Simulation summary

Within PET-OMAD-S (machine-learned potential), Zr2InAl [P4/mmm] (remark: without LO-TO splitting) is found to have a top optical phonon of 320 cm-1.
Within PBEsol, SrSnSb2O8 [C2/m] is found to have an energy of formation of -1.63 eV/atom.
ZrV₂Ru₃ [No. 123] was studied in r²SCAN, where its density of states within about 0.2 eV of the Fermi level equals 0.795 states/eV per atom, its Drude plasma energy (mean over directions) equals 3.914 eV, its Drude plasma energy (in the basal plane) equals 4.257 eV, its Drude plasma energy (along c) equals 3.118 eV, its resistivity times mean free path, ρλ (mean over directions) equals 12.70 10⁻¹⁶ Ω m² and its resistivity times mean free path, ρλ (in the basal plane) equals 11.38 10⁻¹⁶ Ω m².
Within r2SCAN+D3(BJ), AuGaTe₂ [No. 1] (under biaxial strain of +0.5% in the (001) plane) is found to have a lowest optical phonon at the zone centre (negative if imaginary) of 27.51 cm⁻¹.
Within WC, Rb3LuCl6 [R-3] is found to have an elastic constant C33 of 17.53 GPa, an elastic constant C44 of 2.60 GPa, a Poisson's ratio (Hill average) of 0.408, a longitudinal speed of sound in a polycrystal of 2.481 km/s, a transverse speed of sound in a polycrystal of 0.980 km/s and an elastic Debye temperature of 102.3 K.
Within PBEsol, Sr₂Mg₂Au₂Si₃Ge [No. 5] (remark: without LO-TO splitting) is found to have a top optical phonon of 407 cm-1.
MoF3 [C2/m] was studied in rVV10, where its energy of formation equals -2.35 eV/atom.
Cu₃VS₂Te₂ [No. 35] was studied in r²SCAN, where its shear modulus (Hill average) equals 24.65 GPa, its Young's modulus (Hill average) equals 61.65 GPa, its Poisson's ratio (Hill average) equals 0.251, its longitudinal speed of sound in a polycrystal equals 3.780 km/s and its transverse speed of sound in a polycrystal equals 2.181 km/s.
Within LDA, Ga2Al2NSb3 [R3m] (remark: doubtful: it includes the strain energy of another functional's geometry) is found to have an energy of formation of 0.04 eV/atom.
Li2RaGeSe4 [I-42m] (+1.6% biaxial strain in the (001) plane) was studied in B3PW91, where its calculated band gap equals 2.84 eV.
ScInSnAl [No. 47] was studied in PET-MAD-S 1.6 (machine-learned potential), where its shear modulus (Hill average) equals 27.27 GPa, its Young's modulus (Hill average) equals 72.37 GPa, its Poisson's ratio (Hill average) equals 0.327, its longitudinal speed of sound in a polycrystal equals 4.187 km/s, its transverse speed of sound in a polycrystal equals 2.123 km/s and its elastic Debye temperature equals 257.0 K.
Experiment gives NbO (Pm-3m) a volume of 12.44 Å³/atom (diffraction). NbO [P-6m2] was studied in HSE06, where its volume equals 11.0 Å³/atom.
Within SG4, lead(IV) sulfide [No. 58] is found to have a calculated band gap of 0.51 eV.
Within r2SCAN+SOC, ScGa2Al3 [P-4m2] is found to have a density of states within about 0.2 eV of the Fermi level of 0.439 states/eV per atom.
Within r²SCAN, LaCeIr₂Ga₆ [No. 38] (under biaxial strain of -1% in the (001) plane) is found to have a density of states within about 0.2 eV of the Fermi level of 0.861 states/eV per atom, an energy relative to the unstrained cell of 1.075 meV/atom and a mean in-plane stress, positive in tension of -1.028 GPa.
MgHgO2 [C2/c] was studied in r²SCAN (remark: without LO-TO splitting), where its top optical phonon equals 639 cm-1.
Within LDA+U, ZnLi₂SiS₄ [No. 31] is found to have a calculated smallest direct gap of 2.758 eV.
Within r2SCAN+D4, K₃ClBr₂ [No. 164] (external pressure of 0.5 GPa) is found to have a static permittivity of 4.5.
Within r2SCAN+rVV10, Au3Ag2 [C2/m] (-2.4% biaxial strain in the (001) plane) is found to have a density of states within about 0.2 eV of the Fermi level of 0.264 states/eV per atom and a mean in-plane stress, positive in tension of -2.912 GPa.
Within r2SCAN+rVV10, Sn₂PtSe₆ [No. 162] (under biaxial strain of +0.75% in the (0001) plane) is found to have a lattice constant a of 6.588 Å, a lattice constant c of 6.071 Å, a density of 6.595 g/cm³, a mean distance to the nearest neighbour of 2.564 Å, a shortest distance from Pt to its first shell of neighbours of 2.521 Å and a longest distance from Pt to its first shell of neighbours of 2.521 Å.
Within HSE06, BaZnGa₂Mg [No. 119] (using the BaZnGa₂Al cell parameters) is found to have a density of states within about 0.2 eV of the Fermi level of 0.374 states/eV per atom.
Within PBEsol, Ra₂YMoO₆ [No. 225] is found to have a lowest optical phonon at the zone centre (negative if imaginary) of 85.18 cm⁻¹.
Within MACE-MPA-0 (machine-learned potential), Mg2Hg2SSe3 [P3m1] (remark: without LO-TO splitting) is found to have a top optical phonon of 329 cm-1.
In experiments on BaFBr (tetragonal, P4/nmm), the density is 4.96 g/cm³. Within r²SCAN, BaFBr [P-6m2] is found to have a density of 4.876 g/cm³, a mean distance to the nearest neighbour of 2.864 Å, a lattice constant a of 4.419 Å, a lattice constant c of 4.757 Å and a mean distance from the Br site to its 12 nearest neighbours of 3.488 Å.